DFT results

[r2SCAN+rVV10] (101)-oriented tetragonal LaAl₄ surface (space group I4/mmm): surface energy per unit area = 1.15 J m-2
[DFT-r2SCAN] (010)-oriented monoclinic Ag₂CdSiSe₂S₂ surface (space group Pc): ionization energy = 5.79 eV
[DFT-r2SCAN] orthorhombic Ti₂NbGa (space group Cmcm): rigidity modulus = 64 GPa, Young's modulus E = 167 GPa
[DFT-HSE06] monoclinic Nb₂O₂(Se₂O₅)(SeO₃)₂ (space group Pc): calculated Eg (direct) = 3.84 eV, calculated band gap with SOC = 3.83 eV, mass density = 4.16 g/cm^3, energy relative to the most stable decomposition products = -31 meV atom⁻¹
[DFT-r2SCAN] cubic Co₂MnIn (space group Fm3̄m) (remark: the magnetic order is undecided): net magnetic moment μ = 0.00 μ_B/atom
[DFT-PBEsol] (100)-oriented cubic MoZn₇ surface (space group Fm3̄m): work function φ = 4.33 eV
[r2SCAN+rVV10] tetragonal Ag₂AlBSe₄ (space group I4̄): bulk elastic modulus = 70 GPa
[DFT-r2SCAN] (112̄6)-oriented rhombohedral CaSn(BO₃)₂ surface (space group R3̄): surface energy per unit area = 1.01 J m-2
[DFT-r2SCAN] rhombohedral Cs₄ZnP₂ (space group R3̄m): mass density = 3.62 g/cm^3, energy relative to the most stable decomposition products = -119 meV atom⁻¹, crystal binding energy relative to isolated atoms = 2.09 eV per atom
[r2SCAN+rVV10] rhombohedral La₄As₃S (space group R3̄m): mass density = 5.94 g/cm^3, energy relative to the most stable decomposition products = 12 meV atom⁻¹, crystal binding energy relative to isolated atoms = 5.65 eV per atom, electronic DOS g(EF) = 0.26 per eV per atom
[DFT-r2SCAN] trigonal Nb₁₀Ge₆C (space group P3̄1m): formation enthalpy = -0.61 eV per atom
[DFT-HSE06] tetragonal copper niobium selenide (space group I4̄2m): calculated Eg (direct) = 1.17 eV, calculated band gap with SOC = 0.88 eV [measured: Cu3NbSe4 (P-43m): smallest direct gap = 2.45 eV (powder, optical absorption), band gap = 2.14 eV (powder, optical absorption)]